| formula | space group | method | remark | enthalpy of formation [eV per atom] | measured |
|---|---|---|---|---|---|
| ZrHf3Al2C2 | P3m1 | LDA | doubtful: it includes the strain energy of another functional's geometry | -0.7 | - |
| NbIr2 | I4/mmm | LDA | - | -0.1 | - |
| Ni5AuPd2 | Cmmm | PET-OMat-S (machine-learned potential) | - | 0.1 | - |
| stannite Cu2ZnSnS4 | - | r²SCAN | - | -0.6 | Cu2ZnSnS4 (I-4): formation enthalpy -468 kJ/mol (at 298 K, by reaction calorimetry from simple sulphides) |
| LaNiN | P42/mmc | optB88-vdW | doubtful: it includes the strain energy of another functional's geometry | -1.0 | - |
| SrInAlTeSe3 | Aem2 | GGA-PBEsol | - | -1.0 | - |
| V2NiSi2 | P4/mbm | r²SCAN-L | - | -0.4 | - |
| Cs2Cd3Zr2S8 | P-1 | GGA-PBEsol | - | -1.1 | - |
| MgAu2ZnAl | P3m1 | r²SCAN | - | -0.4 | - |
| SrMg2O3 | Immm | r²SCAN | - | -2.9 | - |
| Zr4PdAg3 | P4/mmm | MACE-MPA-0 (machine-learned potential) | - | -0.2 | - |
| ZrAgGa | P-6m2 | LDA | - | -0.4 | - |
| CaCd4Se4Te | Cm | r²SCAN+D3(BJ) | doubtful: it includes the strain energy of another functional's geometry | -0.9 | - |
| VCrIr3Fe3 | P-6m2 | MACE-MPA-0 (machine-learned potential) | - | -0.2 | - |
| Sr4Ir4CdInSi2 | I4mm | r²SCAN+SOC | - | -0.5 | - |
| CaZn5S4Se2 | P3m1 | r²SCAN | - | -1.1 | - |